Computed values

RPBE run on CaPbZr₂O₆ (#121) (remark: doubtful) finished: conduction-band effective mass = 0.52 m₀
WC run on HfZrN₂ (#8) (remark: doubtful: it includes the strain energy of another functional's geometry) finished: enthalpy of formation = -1.9 eV atom⁻¹
DFT-LDA run on iron monoboride (#62), (010)-plane biaxial strain: +2% finished: net magnetization = 0.6 μB per atom [measured: unstrained FeB (FeB type, Pnma): saturation moment per atom = 0.56 μB (bulk magnetic measurements)]
r2SCAN meta-GGA run on Tl3SbS3 (R3m) (remark: without LO-TO splitting) finished: top zone-centre optical mode = 323 cm^-1 [measured: highest zone-centre phonon = 326 cm⁻¹ (powder, 77 K, infrared absorption)]
SCAN run on LaScAl₂O₆ (#121) finished: computed minimum direct band gap = 3.561 eV
DFT-LDA run on CdHgZnS₃ (#44) finished: unit-cell edge length a = 3.958 Å, b-axis lattice constant = 3.965 Å, c lattice constant = 17.10 Å, calculated density = 5.874 g/cm3, average nearest-neighbor distance ⟨dNN⟩ = 2.410 Å, shortest S–neighbor distance in the first coordination shell = 2.324 Å
SCAN run on IrPtSi₂ (#31) finished: DOS near EF (about ±0.2 eV) = 0.127 states/eV per atom
revPBE run on YNbCoZn (#38) finished: DOS near EF (about ±0.2 eV) = 0.795 states/eV per atom, average vF = 2.690 10⁵ m/s
rev-vdW-DF2 run on GeBi₃SbTe₇ (#156), (0001)-plane biaxial strain: +3% finished: out-of-plane strain normal to (0001) = -3.214 %
DFT (PBE) run on GeSi₂O₆ (#21), ε_biax = -1.5% in the (001) plane, all other strains zero finished: computed minimum direct band gap = 4.670 eV
DFT (PBEsol) run on InLiSe (#12) finished: average distance from the Se site to its first coordination shell = 2.495 Å
PET-MAD-S 1.6 (machine-learned potential) run on CuAu-type InGaAs₂, at 1.5 GPa (remark: without LO-TO splitting) finished: top zone-centre optical mode = 245 cm^-1
DFT (PBE) run on ferroelectric orthorhombic hafnium oxide finished: total energy relative to the CaF₂-type structure = -61.71 meV atom⁻¹
GW (G₀W₀@PBE) run on gallium nitride, ε_biax = +2% in the (0001) plane, all other strains zero finished: computed band gap = 2.4 eV [measured: unstrained GaN (wurtzite, P63mc): band gap = 3.42 eV]
DFT (PBE) run on Ag₄VO₄ (#82) (remark: doubtful: it includes the strain energy of another functional's geometry) finished: enthalpy of formation = -0.9 eV atom⁻¹
SCAN run on indium(I) iodide (#63) finished: enthalpy of formation = -0.6 eV atom⁻¹ [measured: formation enthalpy = -116 kJ/mol (298 K)]